wurtzite BN
functional: PBEsol
average volume per atom: 5.9 Å3/atom
experimental value: BN (F-43m): volume = 5.91 Å³/atom (diffraction)

wurtzite AlN (P63mc)
functional: PBEsol
orientationally averaged effective hole mass (harmonic average): 0.656 m₀

BaScGeH (P3m1), on the lattice of BaAlGeH
functional: MS2
calculated band gap E_g: 1.06 eV

fluorite-type PtGa₂ (Fm-3m), at 6 GPa
functional: PBEsol
electron mean free path λ (300 K): 7.811 nm

TaSb₂ (I4/mcm)
functional: PBEsol
electronic density of states near the Fermi level (within about 0.2 eV): 0.607 states/eV per atom
direction-averaged ω_p: 4.346 eV
in-plane Drude plasma frequency: 3.981 eV
ω_p ∥ c: 4.997 eV
directionally averaged resistivity–mean free path product: 13.40 10⁻¹⁶ Ω m²
resistivity–mean free path product in the basal plane: 16.32 10⁻¹⁶ Ω m²

B2 ZrOs
functional: PBEsol
remark: without LO-TO splitting
highest phonon wavenumber at q = 0 (without LO–TO splitting): 187 cm^-1

TaMoC2 (P-3m1)
functional: PBEsol
θ_D from elastic constants: 627.1 K

rocksalt NaCl, +1.5% biaxial strain in the (001) plane
functional: SevenNet-0+D3(BJ) (machine-learned potential)
lowest q = 0 optical phonon frequency ν_opt (minus sign if imaginary): 152.6 cm^-1